Computed values

[GGA-PBE] ordered CoGe0.5Si0.5 (001) surface (P21), 13.4 Å film: calculated VBM–CBM gap = 0.00 eV
[GGA-PBE] GaAlNP (R3m), (11-20) surface, 3.5 Å film: calculated VBM–CBM gap = 2.40 eV
[r²SCAN] full-Heusler LiIrGa2 (110) surface, 6.4 Å film: calculated VBM–CBM gap = 0.00 eV; vs experiment: bulk LiIrGa2 (Fm-3m): band gap = 0 eV (a metal, no gap)
[HSE] Sr3P4 (010) surface (Fdd2), 12.9 Å film: calculated VBM–CBM gap = 1.58 eV
[HSE06@PBE] YNbN2S (P-6m2), (11-20) surface, 5.5 Å film: calculated VBM–CBM gap = 2.11 eV
[GGA-PBEsol] Li4WO4 (I4/m), (101) surface, 5.8 Å film: calculated VBM–CBM gap = 1.37 eV
[GGA-PBE] InAl2P3 (11-20) surface (P3m1), 4.0 Å film: calculated VBM–CBM gap = 2.16 eV
[HSE] SnPbGe2Se4 (Pm): calculated VBM–CBM gap = 0.95 eV
[HSEsol] molybdenum(IV) selenide (MoSe2), 2D sheet: calculated VBM–CBM gap = 2.08 eV
[GGA-PBE] Cd2AsCl (P3m1), (11-20) surface, 4.5 Å film: calculated VBM–CBM gap = 1.74 eV
[WC] La2YNbO7 (Ama2): calculated VBM–CBM gap = 2.96 eV
[GGA-PBEsol] Ga2NAs (11-20) surface (P3m1), 5.4 Å film: calculated VBM–CBM gap = 0.53 eV
[GGA-PBE] Zn3CdSSeTe2 (Pmm2): calculated VBM–CBM gap = 0.68 eV
[GGA-PBEsol] LaCuAl3 (100) surface (I4mm), 4.3 Å film: calculated VBM–CBM gap = 0.00 eV
[LDA] L12 Pd3Fe: calculated VBM–CBM gap = 0.00 eV; vs experiment: band gap = 0 eV (a metal, no gap)
[HSE06@PBE] SnPt2S2Se4 (C2), sheet, 2 layers: calculated VBM–CBM gap = 1.93 eV
[GGA-PBE] hexagonal Na3Sb (P63/mmc), (0001) surface, 19.1 Å film: calculated VBM–CBM gap = 0.49 eV; vs experiment: Na3Sb (hexagonal, Na3As type, P63/mmc): band gap = 1.1 eV (n-type)
[LDA] PbBr2 (R-3m), sheet, 2 layers: calculated VBM–CBM gap = 2.48 eV; vs experiment: bulk PbBr2 (Pnma): band gap = 4.23 eV (from exciton spectrum)
[GGA-PBE] Ni2Cu3 (110) surface (I4/mmm), 5.3 Å film: calculated VBM–CBM gap = 0.00 eV
[HSE06@PBE] Ca2AsCl (P3m1): calculated VBM–CBM gap = 2.35 eV
[GGA-PBE] Cu2InAl3 (Fmm2), (110) surface, 8.7 Å film: calculated VBM–CBM gap = 0.00 eV
[PBEsol+D3(BJ)] SnGe2 (P-3m1), (10-11) surface, 3.4 Å film, hydrogen-capped: calculated VBM–CBM gap = 0.75 eV
[GLLB-SC] B3PN2, sheet: calculated VBM–CBM gap = 3.76 eV
[HSE] BiSc2N3 (Immm): calculated VBM–CBM gap = 1.17 eV
[GGA-PBE] CoAuC2Se2 (Pc): calculated VBM–CBM gap = 0.00 eV
[GGA-PBE] hcp La (P63/mmc), (0001) surface, 9.1 Å film: calculated VBM–CBM gap = 0.00 eV; vs experiment: bulk La (Fm-3m): band gap = 0 eV (a metal, no gap)
[PBE+D3(BJ)] KLaC2O6 (100) surface (Pmn21), 5.1 Å film: calculated VBM–CBM gap = 3.40 eV
[LDA] W2Mo (I4/mmm), (001) surface, 9.4 Å film: calculated VBM–CBM gap = 0.00 eV
[HSEsol] HfNF (Pmn21): calculated VBM–CBM gap = 3.80 eV
[HSE06@PBE] rutile tin(IV) oxide (P42/mnm): calculated VBM–CBM gap = 2.73 eV; vs experiment: band gap = 3.6 eV (tetragonal)
[HSE06@PBE] Hf3ZrO8 (I-42m): calculated VBM–CBM gap = 6.41 eV
[GGA-PBE] α-CTa2 (11-20) surface, 6.2 Å film: calculated VBM–CBM gap = 0.00 eV; vs experiment: bulk CTa2 (P-3m1): band gap = 0 eV (a metal, no gap)